Simulation summary

MnP-type PtSi(001) slab, 5.9 Å thick film by GGA-PBEsol => surface energy per unit area 1.7 J/m²
MgGaAlO4 (Imma), neutral Ga vacancy, 28-atom cell by GGA-PBEsol => average outward breathing displacement of the defect's nearest neighbours 0.167 Å, maximum host-atom displacement 0.190 Å
intermetallic ThCoSn (P$\bar{6}$2m) by r²SCAN => formation energy from the elements -0.5 eV atom⁻¹
platinum nickel silicide (Pt$_3$NiSi$_4$) (P2$_1$/m) by MACE-MPA-0 (machine-learned potential) => formation energy from the elements -0.6 eV atom⁻¹
rhombohedral NaNbO$_3$(11$\bar{2}$0) slab (R3c), 8.1 Å thick film by PBE0@PBE => valence band maximum below the vacuum level 8.7 eV
BaMnAu2(110) surface (P4/mmm), 4.9-Å-thick slab by RPBE => net spin moment 1.2 Bohr magnetons per atom
L12 La$_3$In(111) slab, 14.7 Å thick film by r²SCAN => mean density of states in a window of roughly ±0.2 eV centred on E$_F$ 1.180 states/eV per atom
HfGeSiN$_4$ (Cc) by PET-OMAD-S (machine-learned potential) => average volume per atom 11 Å³/atom
galena (PbS) (Fm$\bar{3}$m) by HSEsol => calculated VBM–CBM gap 0.6 eV; vs expt.: band gap 0.41 eV (cubic, 298 K)
tungsten molybdenum oxide (WMoO$_6$) (Pm) by GGA-PBEsol (remark: doubtful) => hole effective mass (harmonic mean over directions) 1.733 m0
Al$_3$P$_2$As(010) slab (Imm2), 17.8 Å thick film by PET-OMat-S (machine-learned potential) => surface energy per unit area 0.9 J/m²
GeSiN$_2$ (I$\bar{4}$2d) by r2SCAN+SOC => mean density of states in a window of roughly ±0.4 eV centred on E$_F$ 0.089 states/eV per atom
yttrium scandium aluminum nitride (Y$_2$Sc$_2$AlN$_5$) (R3m) by r²SCAN => calculated largest energy gap near the Fermi level 0.508 eV, calculated energy of the lowest unoccupied state relative to the highest occupied state 0.508 eV
silver chloride (AgCl) (P6$_3$mc), (10$\bar{1}$0) face, 7.3 Å thick film by HSE06@PBE => calculated VBM–CBM gap 2.8 eV; vs expt.: bulk AgCl (Fm-3m): band gap 3.0 eV
beta-CdIn$_2$Se$_4$ (I$\bar{4}$), point defect Cd$_{\mathrm{i}}$[0], 35-atom host supercell, chemical potentials taken from the elemental phases by r²SCAN => formation enthalpy 1.6 eV
Mn6YSi4Ge2 (P6/mmm, No. 191) by GGA-PBEsol (remark: doubtful: it includes the strain energy of another functional's geometry) => formation energy from the elements -0.4 eV atom⁻¹
iridium platinum silicide (IrPtSi$_2$) (P2$_1$/m), (010) face, 5.3 Å thick film by GGA-PBE => mean density of states in a window of roughly ±0.2 eV centred on E$_F$ 0.450 states/eV per atom
iron boride (Fe$_2$B) (I4/mcm), point defect B$_{\mathrm{Fe}}$[0], supercell of 24 atoms by r²SCAN => mean density of states in a window of roughly ±0.4 eV centred on E$_F$ 0.476 states/eV per atom, spin polarization near the Fermi level -41.21 %, total magnetic moment per cell 32.55 μB, largest atomic spin magnetic moment 2.379 μB
Pd$_3$In$_2$PCl (R3m), point defect In$_{\mathrm{Cl}}$[0], 28-atom host supercell, chemical potentials taken from the elemental phases by PET-MAD-S 1.6 (machine-learned potential) => formation enthalpy 1.3 eV
intermetallic Pt$_2$CdSn (P$\bar{6}$m2) by GGA-PBE => mean density of states in a window of roughly ±0.2 eV centred on E$_F$ 0.358 states/eV per atom, average Fermi velocity 7.957 10⁵ m/s, arithmetic mean of the Voigt and Reuss shear moduli 26.56 GPa, aggregate Young's modulus Y (VRH) 73.94 GPa, C$_{11}$ 126.7 GPa, C$_{12}$ 106.7 GPa
intermetallic Au$_3$In (Pmmn) by GGA-PBE => calculated VBM–CBM gap 0.0 eV
MoP (P3m1), As substituting for P, 1 in 18 by PET-MAD-S 1.6 (machine-learned potential) => energy of substitution 1.0 eV
intermetallic GaAlBi$_2$ (P3m1), +2% biaxial strain in the (0001) plane by GGA-PBEsol => length of lattice vector a 4.560 Å, unit cell dimension c 7.290 Å
cadmium mercury zinc selenide (CdHgZnSe$_3$) (P3m1), (11$\bar{2}$0) face, 10.5 Å thick film by r²SCAN => calculated direct band gap 1.352 eV